hexagonal SrZn5 [P6/mmm, no. 191] by HSE06 => density of states within about 0.2 eV of the Fermi level 0.307 states/eV per atom
tetragonal WPtAu [P4/nmm, no. 129] by PBEsol => density 20.09 g/cm³, mean distance to the nearest neighbour 2.724 Å, lattice constant a 2.779 Å, lattice constant c 12.33 Å, mean distance from the Au site to its 12 nearest neighbours 2.876 Å
tetragonal CsKMnF2Cl4 [I-4m2, no. 119] by PBEsol => magnetic moment 0.33 μB/atom
tetragonal Ca2SrTi2O7 [I4/mmm, no. 139] by r2SCAN => hole mass (harmonic mean over directions) 1.289 m_e
rhombohedral La3Zn3SiGe2 [R32, no. 155] by LDA => formation energy -0.69 eV/atom
orthorhombic CsRbLi4P2 [Pmm2, no. 25] by HSE06 => calculated band gap 1.49 eV
Ru2CoCu [R-3m] by r2SCAN+rVV10 => density of states within about 0.2 eV of the Fermi level 1.018 states/eV per atom, mean Fermi velocity 3.935 10⁵ m/s, spin polarisation near the Fermi level 3.06 %, largest spin moment on one atom 1.933 μB
FeMn3B2 [Fmm2], -1% biaxial strain in the (001) plane by r2SCAN => volume 8.4 Å³/atom
Mg3HgTe4 [P-43m], +3% uniaxial strain along [001] by HSE06 => density 4.738 g/cm³, mean distance to the nearest neighbour 2.809 Å, shortest distance from Te to its first shell of neighbours 2.802 Å, longest distance from Te to its first shell of neighbours 2.853 Å, mean transverse strain -1.162 %
tetragonal Sr2CdO3 [I4/mmm, no. 139], P = 4 GPa by PBEsol (remark: without LO-TO splitting) => highest zone-center phonon 498 cm-1
tetragonal NbRh3Ga2 [P4/mmm, no. 123] by r2SCAN => density 10.54 g/cm³, mean distance to the nearest neighbour 2.612 Å, lattice constant a 2.912 Å, lattice constant c 10.05 Å, mean distance from the Nb site to its 12 nearest neighbours 2.843 Å
tetragonal CoNiIn2 [P4/mmm, no. 123] by PBEsol+DMFT => largest lasting moment of a d shell in the paramagnet 0.495 μB, largest instantaneous moment of a d shell 1.433 μB, mass enhancement of the quasiparticles 1.814
orthorhombic ordered TiTa0.5Nb1.5 [Cmmm, no. 65], in the Ti2TaMo3 lattice by PET-OMAD-S (machine-learned potential) (remark: without LO-TO splitting) => highest zone-center phonon 253 cm-1
tetragonal TiTa2Nb3 [P4/mmm, no. 123], +1.5% [110] uniaxial strain by CHGNet 0.3.0 (machine-learned potential) => volume 18.2 Å³/atom
rhombohedral NaAlHf2O6 [R3, no. 146] by r2SCAN+rVV10 (remark: doubtful) => hole mass (harmonic mean over directions) 3.241 m_e
hexagonal ScPdP [P-62m, no. 189] by HISS => calculated band gap 0.00 eV
rhombohedral TiV2C2 [R-3m, no. 166] by PBEsol => lowest optical phonon at the zone centre (negative if imaginary) 164.6 cm⁻¹, resistivity from phonons at 300 K (in the basal plane) 22.21 μΩ cm, resistivity from phonons at 300 K (along c) 26.52 μΩ cm, electron-phonon coupling constant λ 0.187, electrons' mean free path at 300 K 10.84 nm
tetragonal cupric oxide [P42/mmc, no. 131] by LDA => volume 10.3 Å³/atom [expt.: CuO (C2/c): volume 10.13 Å³/atom (diffraction)]
orthorhombic ordered WSi1.75Ge0.25 [Imm2, no. 44] by BLYP (remark: doubtful: it includes the strain energy of another functional's geometry) => energy of mixing from WSi2 and WGe2 in the I4/mmm structure 11.93 meV/atom
Sc2Ti4C3 [C2/m] by HSE06 => density of states within about 0.2 eV of the Fermi level 0.483 states/eV per atom, shear modulus (Hill average) 74.95 GPa, Young's modulus (Hill average) 185.4 GPa, Poisson's ratio (Hill average) 0.237, longitudinal speed of sound in a polycrystal 7.297 km/s, transverse speed of sound in a polycrystal 4.285 km/s
TaTi3CN3 [P-6m2] by PBEsol (remark: without LO-TO splitting) => highest zone-center phonon 663 cm-1
trigonal Zr3S2Se4 [P3m1, no. 156] by r2SCAN+D3(BJ) => density 4.907 g/cm³, mean distance to the nearest neighbour 2.632 Å, lattice constant a 3.746 Å, lattice constant c 18.20 Å, mean distance from the Zr site to its 6 nearest neighbours 2.647 Å
tetragonal Hf2Pb [I4/mmm, no. 139] by PBEsol => density of states within about 0.2 eV of the Fermi level 0.488 states/eV per atom, mean Fermi velocity 3.598 10⁵ m/s
alpha-SnS [Pnma], -2.25% uniaxial strain along [010], other dimensions held by HSE06 => calculated smallest direct gap 1.561 eV, energy relative to the unstrained cell 3.219 meV/atom, uniaxial stress, positive in tension -1.856 GPa [expt.: unstrained SnS (alpha-SnS, orthorhombic Pnma): smallest direct gap 1.3 eV (single crystal, 300 K, spectroscopic ellipsometry)]